Calculated properties

When Ca2PN3 [#64] is calculated with r2SCAN+U+rVV10, the κph,a (300 K, r2SCAN+U BTE) is 9.98 W m-1 K-1, the κ_lat,b (300 K, BTE, r²SCAN+U) is 6.98 W m-1 K-1, the r²SCAN+U Boltzmann transport lattice thermal conductivity κ_lat along [001] at 300 K is 7.60 W m-1 K-1, the relative weight of four-phonon processes in the scattering of heat-conducting phonons at 300 K (r2SCAN+U Boltzmann transport) is 6.1 %, the thermal-conductivity-weighted median phonon mean free path Λ50 at 300 K (Boltzmann transport, r2SCAN with Hubbard U) is 34.7 nm and the κl,avg (300 K, isotopically pure, BTE, r²SCAN+U) is 8.27 W m-1 K-1.

We ran r2SCAN+U on Ga4V2O9 [P-3c1] (remark: without scattering by spins) and found that its κph,a (300 K, r2SCAN+U BTE) is 4.78 W m-1 K-1, its κ_lat,b (300 K, BTE, r²SCAN+U) is 4.78 W m-1 K-1, its r²SCAN+U Boltzmann transport lattice thermal conductivity κ_lat along [001] at 300 K is 7.84 W m-1 K-1, its phonon thermal conductivity κph in the direction where it is highest, from the Boltzmann equation with r2SCAN+U at 300 K is 7.84 W m-1 K-1 and its κl,avg (300 K, isotopically pure, BTE, r²SCAN+U) is 5.85 W m-1 K-1.

When the silver chromium oxide AgCrO4 [#2] is calculated with r2SCAN+U (remark: without scattering by spins), the κph,a (300 K, r2SCAN+U BTE) is 2.10 W m-1 K-1, the κ_lat,b (300 K, BTE, r²SCAN+U) is 2.01 W m-1 K-1, the r²SCAN+U Boltzmann transport lattice thermal conductivity κ_lat along [001] at 300 K is 1.94 W m-1 K-1, the phonon thermal conductivity κph in the direction where it is highest, from the Boltzmann equation with r2SCAN+U at 300 K is 3.69 W m-1 K-1 and the κl,avg (300 K, isotopically pure, BTE, r²SCAN+U) is 2.44 W m-1 K-1.

When olivine FePO4 [#62] is calculated with r2SCAN+U (remark: without scattering by spins), the κph,a (300 K, r2SCAN+U BTE) is 7.62 W m-1 K-1, the κ_lat,b (300 K, BTE, r²SCAN+U) is 7.98 W m-1 K-1, the r²SCAN+U Boltzmann transport lattice thermal conductivity κ_lat along [001] at 300 K is 9.38 W m-1 K-1, the phonon thermal conductivity κph in the direction where it is highest, from the Boltzmann equation with r2SCAN+U at 300 K is 9.38 W m-1 K-1 and the κl,avg (300 K, isotopically pure, BTE, r²SCAN+U) is 8.36 W m-1 K-1.

When the manganese platinum oxide MnPt3O6 [#65] is calculated with r2SCAN+U (remark: without scattering by spins), the κph,a (300 K, r2SCAN+U BTE) is 30.83 W m-1 K-1, the κ_lat,b (300 K, BTE, r²SCAN+U) is 23.34 W m-1 K-1, the r²SCAN+U Boltzmann transport lattice thermal conductivity κ_lat along [001] at 300 K is 40.66 W m-1 K-1, the phonon thermal conductivity κph in the direction where it is highest, from the Boltzmann equation with r2SCAN+U at 300 K is 40.66 W m-1 K-1 and the κl,avg (300 K, isotopically pure, BTE, r²SCAN+U) is 31.84 W m-1 K-1.

We ran r2SCAN+U on ZnCrTi(PO4)3 [#161] (remark: without scattering by spins) and found that its κph,a (300 K, r2SCAN+U BTE) is 2.22 W m-1 K-1, its κ_lat,b (300 K, BTE, r²SCAN+U) is 2.22 W m-1 K-1, its r²SCAN+U Boltzmann transport lattice thermal conductivity κ_lat along [001] at 300 K is 1.97 W m-1 K-1, its phonon thermal conductivity κph in the direction where it is highest, from the Boltzmann equation with r2SCAN+U at 300 K is 2.22 W m-1 K-1 and its κl,avg (300 K, isotopically pure, BTE, r²SCAN+U) is 2.15 W m-1 K-1.

We ran r2SCAN+U on the copper iron oxide CuFeO3 [#148] (remark: without scattering by spins) and found that its κph,a (300 K, r2SCAN+U BTE) is 14.63 W m-1 K-1, its κ_lat,b (300 K, BTE, r²SCAN+U) is 14.63 W m-1 K-1, its r²SCAN+U Boltzmann transport lattice thermal conductivity κ_lat along [001] at 300 K is 16.39 W m-1 K-1, its phonon thermal conductivity κph in the direction where it is highest, from the Boltzmann equation with r2SCAN+U at 300 K is 16.39 W m-1 K-1 and its κl,avg (300 K, isotopically pure, BTE, r²SCAN+U) is 15.31 W m-1 K-1.

When Cu2NiO2 [C2/c] is calculated with r2SCAN+U (remark: without scattering by spins), the κph,a (300 K, r2SCAN+U BTE) is 4.56 W m-1 K-1, the κ_lat,b (300 K, BTE, r²SCAN+U) is 3.23 W m-1 K-1, the r²SCAN+U Boltzmann transport lattice thermal conductivity κ_lat along [001] at 300 K is 6.73 W m-1 K-1, the phonon thermal conductivity κph in the direction where it is highest, from the Boltzmann equation with r2SCAN+U at 300 K is 8.73 W m-1 K-1 and the κl,avg (300 K, isotopically pure, BTE, r²SCAN+U) is 5.57 W m-1 K-1.

We ran r2SCAN+U on the nickel niobium oxide NiNb2O6 [#60] (remark: without scattering by spins) and found that its κph,a (300 K, r2SCAN+U BTE) is 5.59 W m-1 K-1, its κ_lat,b (300 K, BTE, r²SCAN+U) is 5.74 W m-1 K-1, its r²SCAN+U Boltzmann transport lattice thermal conductivity κ_lat along [001] at 300 K is 8.53 W m-1 K-1, its phonon thermal conductivity κph in the direction where it is highest, from the Boltzmann equation with r2SCAN+U at 300 K is 8.53 W m-1 K-1 and its κl,avg (300 K, isotopically pure, BTE, r²SCAN+U) is 6.69 W m-1 K-1.

We ran r2SCAN+U on γ-Fe2WO6 (remark: without scattering by spins) and found that its κph,a (300 K, r2SCAN+U BTE) is 4.87 W m-1 K-1, its κ_lat,b (300 K, BTE, r²SCAN+U) is 3.51 W m-1 K-1, its r²SCAN+U Boltzmann transport lattice thermal conductivity κ_lat along [001] at 300 K is 6.21 W m-1 K-1, its phonon thermal conductivity κph in the direction where it is highest, from the Boltzmann equation with r2SCAN+U at 300 K is 6.21 W m-1 K-1 and its κl,avg (300 K, isotopically pure, BTE, r²SCAN+U) is 4.89 W m-1 K-1.

When Cu2NiO4 [C2/c] is calculated with r2SCAN+U (remark: without scattering by spins), the κph,a (300 K, r2SCAN+U BTE) is 7.48 W m-1 K-1, the κ_lat,b (300 K, BTE, r²SCAN+U) is 8.43 W m-1 K-1, the r²SCAN+U Boltzmann transport lattice thermal conductivity κ_lat along [001] at 300 K is 7.47 W m-1 K-1, the phonon thermal conductivity κph in the direction where it is highest, from the Boltzmann equation with r2SCAN+U at 300 K is 9.09 W m-1 K-1 and the κl,avg (300 K, isotopically pure, BTE, r²SCAN+U) is 8.29 W m-1 K-1.

When double perovskite Sr2NiMoO6 [#87] is calculated with r2SCAN+U (remark: without scattering by spins), the κph,a (300 K, r2SCAN+U BTE) is 2.48 W m-1 K-1, the κ_lat,b (300 K, BTE, r²SCAN+U) is 2.48 W m-1 K-1, the r²SCAN+U Boltzmann transport lattice thermal conductivity κ_lat along [001] at 300 K is 3.02 W m-1 K-1, the phonon thermal conductivity κph in the direction where it is highest, from the Boltzmann equation with r2SCAN+U at 300 K is 3.02 W m-1 K-1 and the κl,avg (300 K, isotopically pure, BTE, r²SCAN+U) is 2.67 W m-1 K-1.

When the lanthanum iron aluminum oxide La2FeAlO6 [#148] is calculated with r2SCAN+U (remark: without scattering by spins), the κph,a (300 K, r2SCAN+U BTE) is 3.38 W m-1 K-1, the κ_lat,b (300 K, BTE, r²SCAN+U) is 3.38 W m-1 K-1, the r²SCAN+U Boltzmann transport lattice thermal conductivity κ_lat along [001] at 300 K is 4.03 W m-1 K-1, the phonon thermal conductivity κph in the direction where it is highest, from the Boltzmann equation with r2SCAN+U at 300 K is 4.03 W m-1 K-1 and the κl,avg (300 K, isotopically pure, BTE, r²SCAN+U) is 3.60 W m-1 K-1.

When Ni2GeO4 [Fd-3m] is calculated with r2SCAN+U (remark: without scattering by spins), the κph,a (300 K, r2SCAN+U BTE) is 36.94 W m-1 K-1, the κ_lat,b (300 K, BTE, r²SCAN+U) is 36.94 W m-1 K-1, the r²SCAN+U Boltzmann transport lattice thermal conductivity κ_lat along [001] at 300 K is 36.94 W m-1 K-1, the phonon thermal conductivity κph in the direction where it is highest, from the Boltzmann equation with r2SCAN+U at 300 K is 36.94 W m-1 K-1 and the κl,avg (300 K, isotopically pure, BTE, r²SCAN+U) is 38.19 W m-1 K-1.

When SrCu(SeO3)2 [C2/c] is calculated with r2SCAN+U (remark: without scattering by spins), the κph,a (300 K, r2SCAN+U BTE) is 2.13 W m-1 K-1, the κ_lat,b (300 K, BTE, r²SCAN+U) is 3.57 W m-1 K-1, the r²SCAN+U Boltzmann transport lattice thermal conductivity κ_lat along [001] at 300 K is 2.65 W m-1 K-1, the phonon thermal conductivity κph in the direction where it is highest, from the Boltzmann equation with r2SCAN+U at 300 K is 3.57 W m-1 K-1 and the κl,avg (300 K, isotopically pure, BTE, r²SCAN+U) is 2.79 W m-1 K-1.

We ran r2SCAN+U on pseudobrookite CoTi2O5 (remark: without scattering by spins) and found that its κph,a (300 K, r2SCAN+U BTE) is 9.31 W m-1 K-1, its κ_lat,b (300 K, BTE, r²SCAN+U) is 8.50 W m-1 K-1, its r²SCAN+U Boltzmann transport lattice thermal conductivity κ_lat along [001] at 300 K is 8.32 W m-1 K-1, its phonon thermal conductivity κph in the direction where it is highest, from the Boltzmann equation with r2SCAN+U at 300 K is 9.31 W m-1 K-1 and its κl,avg (300 K, isotopically pure, BTE, r²SCAN+U) is 8.73 W m-1 K-1. When it is measured, the thermal conductivity is 3.045 W/(m K) (polycrystal, 295 K, transient plane source).

We ran r2SCAN+U on AgAsO4 [#15] and found that its κph,a (300 K, r2SCAN+U BTE) is 13.26 W m-1 K-1, its κ_lat,b (300 K, BTE, r²SCAN+U) is 4.40 W m-1 K-1, its r²SCAN+U Boltzmann transport lattice thermal conductivity κ_lat along [001] at 300 K is 10.47 W m-1 K-1, its phonon thermal conductivity κph in the direction where it is highest, from the Boltzmann equation with r2SCAN+U at 300 K is 13.69 W m-1 K-1, its thermal-conductivity-weighted median phonon mean free path Λ50 at 300 K (Boltzmann transport, r2SCAN with Hubbard U) is 41.0 nm and its κl,avg (300 K, isotopically pure, BTE, r²SCAN+U) is 9.30 W m-1 K-1.

We ran r2SCAN+U on BaSr2Y2Cu2PtO10 [#8] (remark: without scattering by spins) and found that its κph,a (300 K, r2SCAN+U BTE) is 1.96 W m-1 K-1, its κ_lat,b (300 K, BTE, r²SCAN+U) is 2.58 W m-1 K-1, its r²SCAN+U Boltzmann transport lattice thermal conductivity κ_lat along [001] at 300 K is 2.39 W m-1 K-1, its phonon thermal conductivity κph in the direction where it is highest, from the Boltzmann equation with r2SCAN+U at 300 K is 2.58 W m-1 K-1 and its κl,avg (300 K, isotopically pure, BTE, r²SCAN+U) is 2.26 W m-1 K-1.

When double perovskite NiMnSc2O6 is calculated with r2SCAN+U (remark: without scattering by spins), the κph,a (300 K, r2SCAN+U BTE) is 4.97 W m-1 K-1, the κ_lat,b (300 K, BTE, r²SCAN+U) is 5.40 W m-1 K-1, the r²SCAN+U Boltzmann transport lattice thermal conductivity κ_lat along [001] at 300 K is 4.64 W m-1 K-1, the phonon thermal conductivity κph in the direction where it is highest, from the Boltzmann equation with r2SCAN+U at 300 K is 5.40 W m-1 K-1 and the κl,avg (300 K, isotopically pure, BTE, r²SCAN+U) is 4.94 W m-1 K-1.

We ran r2SCAN+U on K2Cu3Ge5O14 [#2] (remark: without scattering by spins) and found that its κph,a (300 K, r2SCAN+U BTE) is 1.87 W m-1 K-1, its κ_lat,b (300 K, BTE, r²SCAN+U) is 2.07 W m-1 K-1, its r²SCAN+U Boltzmann transport lattice thermal conductivity κ_lat along [001] at 300 K is 2.14 W m-1 K-1, its phonon thermal conductivity κph in the direction where it is highest, from the Boltzmann equation with r2SCAN+U at 300 K is 3.12 W m-1 K-1 and its κl,avg (300 K, isotopically pure, BTE, r²SCAN+U) is 2.27 W m-1 K-1.

We ran r2SCAN+U on SrZnFe(PO4)2 [P-1] (remark: without scattering by spins) and found that its κph,a (300 K, r2SCAN+U BTE) is 2.52 W m-1 K-1, its κ_lat,b (300 K, BTE, r²SCAN+U) is 2.31 W m-1 K-1, its r²SCAN+U Boltzmann transport lattice thermal conductivity κ_lat along [001] at 300 K is 2.21 W m-1 K-1, its phonon thermal conductivity κph in the direction where it is highest, from the Boltzmann equation with r2SCAN+U at 300 K is 2.57 W m-1 K-1 and its κl,avg (300 K, isotopically pure, BTE, r²SCAN+U) is 2.33 W m-1 K-1.

We ran r2SCAN+U on Sr2FePdO6 [R-3] (remark: without scattering by electrons or spins; metallic, and in good metals electrons carry most of the heat; the lattice part leaves out scattering by electrons, so may be too high) and found that its κph,a (300 K, r2SCAN+U BTE) is 1.56 W m-1 K-1, its κ_lat,b (300 K, BTE, r²SCAN+U) is 1.56 W m-1 K-1, its r²SCAN+U Boltzmann transport lattice thermal conductivity κ_lat along [001] at 300 K is 1.72 W m-1 K-1, its phonon thermal conductivity κph in the direction where it is highest, from the Boltzmann equation with r2SCAN+U at 300 K is 1.72 W m-1 K-1 and its κl,avg (300 K, isotopically pure, BTE, r²SCAN+U) is 1.62 W m-1 K-1.

We ran r2SCAN+U on pyrochlore Y2Mn2O7 (remark: without scattering by spins) and found that its κph,a (300 K, r2SCAN+U BTE) is 5.82 W m-1 K-1, its κ_lat,b (300 K, BTE, r²SCAN+U) is 5.82 W m-1 K-1, its r²SCAN+U Boltzmann transport lattice thermal conductivity κ_lat along [001] at 300 K is 5.82 W m-1 K-1, its phonon thermal conductivity κph in the direction where it is highest, from the Boltzmann equation with r2SCAN+U at 300 K is 5.82 W m-1 K-1 and its κl,avg (300 K, isotopically pure, BTE, r²SCAN+U) is 5.83 W m-1 K-1.

When the hafnium molybdenum oxide Hf2MoO6 [#2] is calculated with r2SCAN+U (remark: without scattering by spins), the κph,a (300 K, r2SCAN+U BTE) is 25.11 W m-1 K-1, the κ_lat,b (300 K, BTE, r²SCAN+U) is 15.60 W m-1 K-1, the r²SCAN+U Boltzmann transport lattice thermal conductivity κ_lat along [001] at 300 K is 18.21 W m-1 K-1, the phonon thermal conductivity κph in the direction where it is highest, from the Boltzmann equation with r2SCAN+U at 300 K is 25.13 W m-1 K-1 and the κl,avg (300 K, isotopically pure, BTE, r²SCAN+U) is 19.61 W m-1 K-1.

We ran r2SCAN+U on BaFe(SO4)2 [#2] (remark: without scattering by spins) and found that its κph,a (300 K, r2SCAN+U BTE) is 1.71 W m-1 K-1, its κ_lat,b (300 K, BTE, r²SCAN+U) is 1.71 W m-1 K-1, its r²SCAN+U Boltzmann transport lattice thermal conductivity κ_lat along [001] at 300 K is 1.47 W m-1 K-1, its phonon thermal conductivity κph in the direction where it is highest, from the Boltzmann equation with r2SCAN+U at 300 K is 1.79 W m-1 K-1 and its κl,avg (300 K, isotopically pure, BTE, r²SCAN+U) is 1.65 W m-1 K-1.

We ran r2SCAN+U on Mo2Si4O7(PO4)4 [#2] (remark: without scattering by spins) and found that its κph,a (300 K, r2SCAN+U BTE) is 2.92 W m-1 K-1, its κ_lat,b (300 K, BTE, r²SCAN+U) is 1.30 W m-1 K-1, its r²SCAN+U Boltzmann transport lattice thermal conductivity κ_lat along [001] at 300 K is 1.66 W m-1 K-1, its phonon thermal conductivity κph in the direction where it is highest, from the Boltzmann equation with r2SCAN+U at 300 K is 2.93 W m-1 K-1 and its κl,avg (300 K, isotopically pure, BTE, r²SCAN+U) is 1.90 W m-1 K-1.

We ran r2SCAN+U on CaMnSiO4 [Pnma] (remark: without scattering by spins) and found that its κph,a (300 K, r2SCAN+U BTE) is 3.59 W m-1 K-1, its κ_lat,b (300 K, BTE, r²SCAN+U) is 5.37 W m-1 K-1, its r²SCAN+U Boltzmann transport lattice thermal conductivity κ_lat along [001] at 300 K is 5.36 W m-1 K-1, its phonon thermal conductivity κph in the direction where it is highest, from the Boltzmann equation with r2SCAN+U at 300 K is 5.37 W m-1 K-1 and its κl,avg (300 K, isotopically pure, BTE, r²SCAN+U) is 4.81 W m-1 K-1.

When MgTi2O2(PO4)2 [#14] is calculated with r2SCAN+U, the κph,a (300 K, r2SCAN+U BTE) is 5.93 W m-1 K-1, the κ_lat,b (300 K, BTE, r²SCAN+U) is 5.41 W m-1 K-1, the r²SCAN+U Boltzmann transport lattice thermal conductivity κ_lat along [001] at 300 K is 5.52 W m-1 K-1, the phonon thermal conductivity κph in the direction where it is highest, from the Boltzmann equation with r2SCAN+U at 300 K is 6.48 W m-1 K-1, the thermal-conductivity-weighted median phonon mean free path Λ50 at 300 K (Boltzmann transport, r2SCAN with Hubbard U) is 29.5 nm and the κl,avg (300 K, isotopically pure, BTE, r²SCAN+U) is 5.79 W m-1 K-1.

When Li2BaMnV2O8 [#147] is calculated with r2SCAN+U (remark: without scattering by spins), the κph,a (300 K, r2SCAN+U BTE) is 3.28 W m-1 K-1, the κ_lat,b (300 K, BTE, r²SCAN+U) is 3.28 W m-1 K-1, the r²SCAN+U Boltzmann transport lattice thermal conductivity κ_lat along [001] at 300 K is 2.82 W m-1 K-1, the phonon thermal conductivity κph in the direction where it is highest, from the Boltzmann equation with r2SCAN+U at 300 K is 3.28 W m-1 K-1 and the κl,avg (300 K, isotopically pure, BTE, r²SCAN+U) is 3.15 W m-1 K-1.

When the vanadium molybdenum oxide VMoO5 [#85] is calculated with r2SCAN+U+rVV10 (remark: without scattering by spins), the κph,a (300 K, r2SCAN+U BTE) is 7.17 W m-1 K-1, the κ_lat,b (300 K, BTE, r²SCAN+U) is 7.17 W m-1 K-1, the r²SCAN+U Boltzmann transport lattice thermal conductivity κ_lat along [001] at 300 K is 2.93 W m-1 K-1, the κl,avg (300 K, isotopically pure, BTE, r²SCAN+U) is 5.81 W m-1 K-1 and the highest directional κL at 300 K (vdW-corrected r²SCAN+U) is 7.17 W m-1 K-1.

When the gadolinium manganese oxide GdMnO3 [#62] is calculated with r2SCAN+U (remark: without scattering by spins), the κph,a (300 K, r2SCAN+U BTE) is 4.95 W m-1 K-1, the κ_lat,b (300 K, BTE, r²SCAN+U) is 6.77 W m-1 K-1, the r²SCAN+U Boltzmann transport lattice thermal conductivity κ_lat along [001] at 300 K is 5.63 W m-1 K-1, the phonon thermal conductivity κph in the direction where it is highest, from the Boltzmann equation with r2SCAN+U at 300 K is 6.77 W m-1 K-1 and the κl,avg (300 K, isotopically pure, BTE, r²SCAN+U) is 5.84 W m-1 K-1.

We ran r2SCAN+U on the indium vanadium oxide In2V2O7 [#12] (remark: without scattering by spins) and found that its κph,a (300 K, r2SCAN+U BTE) is 4.51 W m-1 K-1, its κ_lat,b (300 K, BTE, r²SCAN+U) is 4.35 W m-1 K-1, its r²SCAN+U Boltzmann transport lattice thermal conductivity κ_lat along [001] at 300 K is 4.62 W m-1 K-1, its phonon thermal conductivity κph in the direction where it is highest, from the Boltzmann equation with r2SCAN+U at 300 K is 4.70 W m-1 K-1 and its κl,avg (300 K, isotopically pure, BTE, r²SCAN+U) is 4.48 W m-1 K-1.